Calculated properties

formula; space group; system; functional; remark; result; measured
HfZrW4; F-43m; neutral W_Zr defect, vs. pure elements, 24 atoms/cell; optB88-vdW; doubtful: it includes the strain energy of another functional's geometry; formation enthalpy 1.6 eV; -
TiPt2S2Se4; -; sheet; PBE; -; harmonic mean of the directional hole effective masses 0.341 m_e; -
CoNiCuAl3; Amm2; (010)-oriented surface, 8.2 Å slab; PBEsol; -; density of electronic states g(E) within roughly 0.2 eV on either side of the Fermi level 0.486 states/eV per atom; -
TaMo2N3; R32; -; RPBE; -; volume 11 A^3/atom; -
NbSb2; C2/m; (010)-oriented surface, 3.6 Å slab; WC; -; density of electronic states g(E) within roughly 0.2 eV on either side of the Fermi level 0.699 states/eV per atom; -
BiI3; P-31m; sheet, 2 layers; HSE06; -; ionization potential 7.0 eV; BiI3 (R-3): ionisation energy 6.3 eV (film, ultraviolet photoelectron spectroscopy)
tetradymite-type Bi2Se2Te; -; -; PBE+D3(BJ); -; calculated energy band gap 0.5 eV; Bi2Se2Te (alloy, R-3m): band gap 0.25 eV (ARPES at 10-80 K)
AgO4I; I41/a; (001) surface, 11.7 Å film; r²SCAN; -; surface energy γ 0.3 J m⁻²; -
TiTa2NbO8; C2/m; -; PBE; -; average distance d_avg from Ta to the 6 nearest atoms 2.040 angstrom; -
GaAl2Sb3; P3m1; (11-20)-oriented surface, 4.4 Å slab; PET-MAD-S 1.6 (machine-learned potential); -; surface energy γ 0.5 J m⁻²; -
TaNbC2; P-6m2; -; SevenNet-l3i5 (machine-learned potential); -; volume 13 A^3/atom; -
rock-salt AgCl; -; -; PBEsol; -; volume 20 A^3/atom; volume 21.33 Å³/atom (diffraction)
ScInAl2N4; Pm; Ge_N defect (next to 3 Al and 1 In), 1 of 16 replaced; PBE; -; "cell parameter a 5.522 angstrom; cell parameter along the b axis 3.391 angstrom; unit-cell parameter c 5.779 angstrom; average distance from the dopant site to its 4 nearest neighbors 2.447 angstrom; change in cell volume per atom 4.946 %"; -
LiPdGaCl6; P-31c; Ge_Ga defect, 1 of 4 replaced; PBEsol; -; "cell parameter a 6.095 angstrom; unit-cell parameter c 11.00 angstrom; average distance from the dopant site to its 6 nearest neighbors 2.394 angstrom; change in cell volume per atom 0.727 %"; -
La2CdSi; Amm2; (010) surface, 9.1 Å film; MACE-MPA-0 (machine-learned potential); -; surface energy γ 0.8 J m⁻²; -
SnPt2Se6; R-3; neutral Pt_Se defect, supercell size: 36 atoms; optB88-vdW; -; density of electronic states g(E) within roughly 0.4 eV on either side of the Fermi level 0.190 states/eV per atom; -